DFT results

Ca2FeMoO6 (No. 14) was studied in r2SCAN, where its electronic density of states near the Fermi level (within about 0.4 eV) equals 0.214 states/eV per atom, its spin polarization near the Fermi level equals -99.19 % and its largest on-site spin moment equals 3.825 μB. Measurements on it find an ordered moment of 4 μB (for Fe, neutron diffraction).
The point defect N_C^× (site 1 of 4) in Hf6NbC4N3 (No. 8) (42-atom cell) was studied in r2SCAN, where its electronic density of states near the Fermi level (within about 0.4 eV) equals 0.206 states/eV per atom.
The point defect Ge_Al in La4AlSn3 (No. 25) (1 in 4) was studied in PBEsol, where its electronic density of states near the Fermi level (within about 0.4 eV) equals 0.852 states/eV per atom.
CaAg2Zn2 (No. 139) was studied in PBEsol, where its electronic density of states near the Fermi level (within about 0.4 eV) equals 0.433 states/eV per atom.
Within PBEsol, Pb substituting for Al (site 1 of 2) in Ni4ZnAl3 (P4/mmm) (1 in 12) is found to have an electronic density of states near the Fermi level (within about 0.4 eV) of 0.455 states/eV per atom.
Within r2SCAN, the point defect Ru_Co (site 3 of 4) in Rh3Co4 (No. 160) (25% Ru) is found to have an electronic density of states near the Fermi level (within about 0.4 eV) of 1.155 states/eV per atom, a spin polarization near the Fermi level of -23.15 % and a largest on-site spin moment of 2.187 μB.
Within HLE17, the point defect V_C^× in Zr3C2 (No. 166) (35-atom cell) is found to have an electronic density of states near the Fermi level (within about 0.4 eV) of 0.673 states/eV per atom.
Within optPBE-vdW, MgLaNi2Ga2 (No. 164) is found to have an electronic density of states near the Fermi level (within about 0.4 eV) of 0.636 states/eV per atom.
Within r²SCAN+SOC, the point defect F_N (site 4 of 4) in VW4CN4 (No. 156) (1 in 16) is found to have an electronic density of states near the Fermi level (within about 0.4 eV) of 0.347 states/eV per atom.
Sn2CdSeTe2 (No. 5) was studied in r2SCAN, where its electronic density of states near the Fermi level (within about 0.4 eV) equals 0.175 states/eV per atom.
Within HSE06, the point defect V_Hf^× (site 3 of 3) in Hf5C3Sn2 (No. 12) (30-atom cell) is found to have an electronic density of states near the Fermi level (within about 0.4 eV) of 0.250 states/eV per atom.
Within PBEsol, Ag substituting for Cu in RuNi2Cu (Cm) (1 in 9) is found to have an electronic density of states near the Fermi level (within about 0.4 eV) of 1.369 states/eV per atom, a spin polarization near the Fermi level of -14.44 % and a largest on-site spin moment of 0.378 μB.
The point defect Al_Pt in Ca2PtSi (No. 160) (1 in 7) was studied in HSE06, where its electronic density of states near the Fermi level (within about 0.4 eV) equals 0.499 states/eV per atom.
Within r2SCAN, IrRh3 (No. 221) is found to have an electronic density of states near the Fermi level (within about 0.4 eV) of 1.216 states/eV per atom.
Within SG4, the point defect S_P in PdWP2 (No. 194) (1 in 16) is found to have an electronic density of states near the Fermi level (within about 0.4 eV) of 0.287 states/eV per atom.
Within HSE06, the point defect Sc_Zr in Zr2InN MAX phase (1 in 16) is found to have an electronic density of states near the Fermi level (within about 0.4 eV) of 0.316 states/eV per atom.